Simulation summary

| crystal | symmetry | method | remark | result | measured |
|---|---|---|---|---|---|
| tetragonal thallium indium ditelluride | I4/mcm | MS2 | - | cell volume per atom 32.0 Å3/atom | volume = 32.28 Å³/atom (diffraction) |
| triclinic potassium dimolybdate | P-1 | DFT (PBE) | - | formation energy -2.10 eV per atom | - |
| cesium silver bismuth chloride double perovskite | Fm-3m | AM05 | - | lattice parameter a 10.799 Å | a = 10.751 Å (single crystal, 293 K, single-crystal X-ray diffraction) |
| β-caesium sulfate | - | optB88-vdW | - | computed band gap 5.38 eV | - |
| Be4B | P4/nmm | HSEsol | - | orientation-averaged shear modulus G 163 GPa; polycrystalline elastic modulus E 355 GPa; ν (polycrystalline) 0.0872; single-crystal elastic constant C11 393 GPa; single-crystal elastic constant C12 -13.7 GPa; single-crystal elastic constant C13 50.3 GPa | shear modulus = 135 GPa (ceramic, contains BeO and BeB2 impurities, some porosity), Poisson's ratio = 0.094 (ceramic, 1.5% voids) |
| kesterite copper zinc germanium sulfide | - | vdW-DF-cx | - | formation energy -0.48 eV per atom | - |
| α-anhydrous borax | - | BEEF-vdW, with its ensemble's spread | - | formation energy -2.35 eV per atom | formation enthalpy = -777.7 kcal/mol (298 K, crystalline) |
| orthorhombic strontium hafnate | Pnma | r²SCAN+D3 | - | cell volume per atom 13.6 Å3/atom | - |
| rutile NiF2 | P42/mnm | vdW-DF-cx | - | orientation-averaged shear modulus G 37.5 GPa; polycrystalline elastic modulus E 102 GPa; ν (polycrystalline) 0.357; single-crystal elastic constant C11 135 GPa; single-crystal elastic constant C12 114 GPa; single-crystal elastic constant C13 93.1 GPa | shear modulus = 45.9 GPa (rutile, 300 K, Hill average from single-crystal elastic constants, ultrasonic pulse), Poisson's ratio = 0.331 (rutile, 300 K, Hill average from single-crystal elastic constants, ultrasonic pulse), C11 = 145 GPa (300 K, ultrasonic pulse superposition), C12 = 110.4 GPa (300 K, ultrasonic pulse superposition), C13 = 90.9 GPa (300 K, ultrasonic pulse superposition) |
| Pb7O4(BO3)Br3 | C2/c | BLYP | it relaxed far from the starting structure | formation energy -1.41 eV per atom | - |
| ThS | Fm-3m | r²SCAN0 | - | lattice parameter a 5.703 Å | a = 5.682 Å (face-centred cubic) |
| 1T-nickel ditelluride | P-3m1 | r²SCAN0 | - | formation energy -0.26 eV per atom | formation enthalpy = -21 kcal/mol, or -0.304 eV/atom (298 K) |